Simulation summary

C6H4ClNO2 [P1], at 4 GPa / DD-r2SCANH / calculated band gap E_g: 4.99 eV
Sn3Te4 [P21/c] / N12-SX / calculated band gap E_g: 0.00 eV
orthorhombic ZnGeN₂, uniaxial [001] strain of +2% / RS-DDH / calculated band gap E_g: 3.10 eV; vs measured: unstrained ZnGeN2 (beta-NaFeO2-type orthorhombic, Pna21): band gap 3.4 eV (powder, UV-vis diffuse reflectance)
UReB₃ [P6₃/mmc], +3.6% biaxial strain parallel to (0001) / r2SCAN+SOC / calculated band gap E_g: 0.00 eV
CdTe [P6₃/mmc], pressure: 4 GPa / WC / calculated band gap E_g: 0.00 eV; vs measured: CdTe (cubic, F-43m) at ambient pressure: band gap 1.44 eV (direct)
UBi₂ [Pnma] / HSE12s / calculated band gap E_g: 0.00 eV; vs measured: UBi2 (P4/nmm): band gap 0 eV (a metal, no gap)
InS [Pnnm], -3% uniaxial strain along [100] / DD-RSH-CAM / calculated band gap E_g: 2.37 eV; vs measured: unstrained InS (orthorhombic, Pnnm): band gap 1.9 eV
Ca₃Ga₄Al₂ [C2/m] / MS-PBEl / calculated band gap E_g: 0.00 eV
SnSeTe [P3m1] / optB88-vdW / calculated band gap E_g: 0.00 eV
C4H10NO5Re [Pca21] / r²SCAN / calculated band gap E_g: 4.16 eV
W₂ZrPd₄Ge₂Si₂ [Immm] / LDA / calculated band gap E_g: 0.00 eV
Ag2SiSe3 [Cc], on the lattice of Ag2SiS3 / HSE / calculated band gap E_g: 2.26 eV